Computed values

At the DFT-r2SCAN level, MnFe2Al (I4/mmm) (at 3 GPa) shows a net magnetization of 0.00 μ_B/atom. Experiment gives MnFe2Al (Fm-3m) at ambient pressure a saturation moment per atom of 0.295 μB (spontaneous magnetisation).